compound	space group	system	lab value	theory	volume [Å³/atom]
sigma-phase Ta2Al	-	uniaxially strained by +0.5% along [110]	-	MACE-MPA-0 (machine-learned potential)	17
simple cubic elemental antimony	-	-	volume 31.55 Å³/atom (diffraction)	DFT-PBE	30
S	Pm-3m	-	S (Fddd): volume 25.78 Å³/atom (diffraction)	DFT-PBE	17
GaBP2	R3m, #160	uniaxially strained by -1% along [0001]	-	DFT-PBE	16
Al5P4As	I-4, #82	uniaxially strained by +1.2% along [001]	-	GFN1-xTB (tight binding)	22
FePtPd2	Fm-3m	-	-	DFT (r2SCAN)	15
NbTi2W3N6	P3m1, #156	external pressure of 5 GPa	-	DFT (r2SCAN)	10
Ta2VMoP4	Pm, #6	-	-	DFT-PBE	15
Zr2Al	I4/mcm	-0.5% biaxial strain in the (001) plane	-	DFT (r2SCAN)	21
CdHgZnS3	Imm2, #44	-	-	PET-OMAD-S (machine-learned potential)	23
HfSnO4	P2_1/m, #11	biaxial ε_∥ = -1%, (010) plane	-	DFT-PBEsol	11
Zr2TaTiSi4	Pm, #6	-	-	PET-OMat-S (machine-learned potential)	16